First-principles data

| formula | space group | case | theory | remark | result | observed |
|---|---|---|---|---|---|---|
| In2Ga2PSb2As | P1, #1 | - | revPBE | doubtful: it includes the strain energy of another functional's geometry | formation enthalpy -0.2 eV/atom | - |
| InAlO3 (100) | C2/m, #12 | d_slab = 6.4 Å | DFT (PBE) | - | electron affinity χ 4.2 eV | - |
| BiSbTe3 | Cm, #8 | 2D sheet, 2L | r²SCAN+D3(BJ)-ATM | doubtful | electron affinity χ 4.2 eV | - |
| TaNbAsP | Imm2, #44 | arsenic-site germanium, sublattice concentration 1/9 | DFT (r2SCAN) | - | energy of substitution 1.1 eV | - |
| InGaAlAs3 | - | (010) film, about 10 Å thick ({100} on the underlying tetragonal axes), with P for the outermost As | HSE06@PBE | - | calculated smallest direct gap 1.566 eV | - |
| InGaSb2 (11-20) | P3m1, #156 | d_slab = 9.1 Å | hybrid DFT (HSE06) | - | electron affinity χ 3.7 eV | - |
| GeS2 | P42/nmc | - | PBE+D3(BJ) | - | lattice constant a 3.490 Å; c lattice constant 10.83 Å | a = 3.469, c = 10.975 Å (powder, Rietveld refinement) |
| BiSb3Te6 | Pm, #6 | 2D sheet, 2L | r²SCAN+D4 | - | electron affinity χ 4.2 eV | - |
| Li4Ca4SbPAs2 | Fmm2, #42 | - | PET-OMAD-S (machine-learned potential) | - | atomic volume 21 Å³ per atom | - |
| InS (indium monosulfide) | P6_3/mmc, #194 | 2D sheet, 3L | PET-OMAD-S+D3(BJ) (machine-learned potential) | - | cleaving energy 0.5 J/m2 | - |
| Sn2S3Se | Cm, #8 | 2D sheet, 2L | DFT (LDA) | - | mh* (harmonic average over directions) 0.451 m_0 | - |
| CSi5 | P3m1, #156 | silicon-site cobalt (site 2 of 5), sublattice concentration 1/20 | DFT (LDA) | - | density of electronic states g(E) within roughly 0.4 eV on either side of the Fermi level 0.241 states/eV per atom | - |
| Y3ThP8 | Pm | - | PET-OMat-S (machine-learned potential) | - | frequency of the highest optical mode at Γ in the computed cell 304.6 cm-1 | - |
| Ti2GeSi3 | C2, #5 | silicon-site arsenic (next to 5 Si and 5 Ti), dopant: As, 8.33% | PW91 | - | density of electronic states g(E) within roughly 0.4 eV on either side of the Fermi level 0.343 states/eV per atom | - |
| Sn2Ge3Si3 | Pm, #6 | neutral germanium antisite on the silicon site (next to 1 Ge and 3 Sn), 32 atoms per supercell | DFT (PBE) | - | calculated highest occupied to lowest unoccupied eigenvalue gap 0.000 eV | - |
| CuPt-type InAlP2 | - | - | optB88-vdW | doubtful: it includes the strain energy of another functional's geometry | formation enthalpy -0.5 eV/atom | - |
| NbC (niobium carbide) | F-43m, #216 | (110)-oriented surface, d_slab = 5.1 Å | DFT (PBEsol) | - | mean distance to the closest neighbouring atom 2.025 Å; film thickness (nucleus to nucleus) 3.545 Å; minimum atomic pair distance r_min 2.008 Å | - |
| HfTe5 (hafnium pentatelluride) | - | tellurium-site sulfur (next to 2 Hf and 1 Te) in a sheet, dopant: S, 5% | DFT (PBE) | - | geometric thickness (center to center of the outermost atoms) 5.338 Å; average distance from the dopant site to its 3 nearest neighbors 2.571 Å; relative variation of the area per atom -0.617 % | - |
| CrGeTe2 | Pnnm, #58 | - | DFT (LDA) | doubtful: it includes the strain energy of another functional's geometry | formation enthalpy 0.1 eV/atom | - |
| Pt2Al3 | P-3m1, #164 | aluminum-site gallium (11-fold site), sublattice concentration 1/18 | DFT (PBE) | - | density of electronic states g(E) within roughly 0.4 eV on either side of the Fermi level 0.192 states/eV per atom | - |
| In3GaTeSe3 | P3m1, #156 | indium-site silicon (next to 1 In and 3 Se), dopant: Si, 16.7% | r²SCAN+rVV10 | doubtful | total spin magnetic moment of the cell 0.184 Bohr magnetons; maximum local spin moment 0.048 Bohr magnetons | - |
| GeSiN2O (100) | P2_1, #4 | d_slab = 9.7 Å | HSE06@PBE | - | electron affinity χ 3.5 eV | - |
| Ta2Si (ditantalum silicide) | I4/mcm, #140 | (101)-oriented surface, d_slab = 7.7 Å | DFT (PBE) | - | density of electronic states g(E) within roughly 0.2 eV on either side of the Fermi level 0.770 states/eV per atom | - |
| Al5PAs4 | R3m, #160 | phosphorus-site sulfur, sublattice concentration 1/4 | RPBE | - | calculated max. energy gap near EF 1.103 eV; calculated highest occupied to lowest unoccupied eigenvalue gap 0.000 eV | - |